Simulation summary

Y10BC [C2/m] | SevenNet-l3i5 (machine-learned potential) | Debye temperature Θ_D from the average sound velocity: 207.7 K
Al3PSb2 [P3m1] | DFT (r2SCAN) | mean atomic volume: 26.3 Å³/atom
TiNbMoCu [F-43m], ε_biax = -0.5% in the (001) plane | DFT (r2SCAN) (remark: without LO-TO splitting) | highest Γ-point phonon frequency: 238 cm⁻¹
Ta2C [R-3m], on the lattice of Hf2C | TPSS | density of states within about 0.2 eV of the Fermi energy: 0.652 states/eV per atom | average band velocity magnitude at E_F: 2.819 10⁵ m/s
LiF [Fm-3m], +1.6% biaxial strain in the (110) plane | DFT (r2SCAN) | strain energy: 1.767 meV atom⁻¹ | mean in-plane stress σ_∥ (positive = tensile): 2.906 GPa
chalcostibite CuSbS2 [Pnma], ε_biax = -2.4% in the (001) plane | DFT-PBEsol | strain energy: 8.129 meV atom⁻¹ | mean in-plane stress σ_∥ (positive = tensile): -2.790 GPa
CuGa3P2Te2 [P-4m2] | hybrid DFT (HSE06) | mean atomic volume: 23.8 Å³/atom
Nb4TeS7 [P3m1] | rVV10 | compression modulus: 41 GPa
NbAu4 [Fmmm] | DFT (r2SCAN) | theoretical E_gap: 0.00 eV
Cd5Hg3S8 [P3m1] | DFT-PBEsol | mean atomic volume: 25.0 Å³/atom
CaMgLa2 [Pmm2] | DFT (LDA) | formation energy per atom: 0.00 eV atom⁻¹
TiMoCu [P4/nmm], (100)-plane biaxial strain: +1.5%, cell clamped out of plane | EAM (force field) | strain energy: 6.138 meV atom⁻¹ | mean in-plane stress σ_∥ (positive = tensile): 4.146 GPa
LaSc2H3At6 [Cm] | rVV10 | mean atomic volume: 28.1 Å³/atom
Y2Ga [I4/mcm] | hybrid DFT (HSE06) (remark: doubtful: it includes the strain energy of another functional's geometry) | formation energy per atom: -0.47 eV atom⁻¹
CaHSCl [P63mc], on the lattice of SrHSCl | hybrid DFT (HSE06) | theoretical E_gap: 5.19 eV
TiAs2S6 [R3], ε_biax = -1.5% in the (0001) plane | r²SCAN+D3(BJ) | theoretical E_g (direct): 1.421 eV
SrPtP [P-6m2] | mBEEF | mean atomic volume: 22.0 Å³/atom
HfCu5Al4 [P4/mmm] | r²SCAN+SOC | theoretical E_gap: 0.00 eV
TlPS3 [Immm] | DFT (r2SCAN) | mean atomic volume: 25.6 Å³/atom [measured: volume = 24.65 Å³/atom (diffraction)]
Ti2SnN [R-3m] | DFT (r2SCAN) | density of states within about 0.2 eV of the Fermi energy: 0.687 states/eV per atom | average band velocity magnitude at E_F: 3.990 10⁵ m/s
TiNbC2 [R3m] | hybrid DFT (HSE06) | density of states within about 0.2 eV of the Fermi energy: 0.365 states/eV per atom | average band velocity magnitude at E_F: 4.225 10⁵ m/s
Sn2Cd3SeTe4 [R-3m] | rVV10 | volumetric mass density: 6.473 g/cm3 | average nearest-neighbour interatomic distance: 3.075 Å | lattice parameter along the a axis: 4.402 Å | c: 53.38 Å | ⟨d⟩ from the Cd site to its 3 NNs: 3.074 Å
IrPdCuAl [F-43m] | DFT (r2SCAN) | mean atomic volume: 13.3 Å³/atom
Ni4Au [R-3m], external pressure of 8 GPa | DFT (r2SCAN) | mean atomic volume: 11.8 Å³/atom
PtAu5 [Cmmm], -3.6% biaxial strain in the (100) plane | hybrid DFT (HSE06) | lowest ω_opt(Γ) (< 0 if imaginary): 63.62 cm⁻¹
CrIr2Zn [Cmmm] | MACE-MPA-0 (machine-learned potential) | frequency of the highest optical mode at Γ in the computed cell: 280.0 cm⁻¹
Sc4Se5S [Pm] | TPSS (remark: doubtful: it includes the strain energy of another functional's geometry) | formation energy per atom: -1.81 eV atom⁻¹
HfZr2 [P6/mmm], -1.5% biaxial strain in the (0001) plane | DFT (r2SCAN) | strain along the (0001) plane normal: 0.601 %
alpha-Bi2O3, ε_biax = -0.8% in the (001) plane | DFT (r2SCAN) | longest center-to-vertex distance in the Bi coordination polyhedron: 2.802 Å | strain along the (001) plane normal: 0.403 %
SbNbO4 [Cmc21], ε_biax = -1.6% in the (001) plane | DFT (r2SCAN) (remark: without LO-TO splitting) | highest Γ-point phonon frequency: 900 cm⁻¹
ZrTiTe4 [P2/m] | rVV10 | lowest ω_opt(Γ) (< 0 if imaginary): 64.84 cm⁻¹
GeSi5C5Sn [P3m1] | DFT-PBEsol | density of states within about 0.4 eV of the Fermi energy: 0.127 states/eV per atom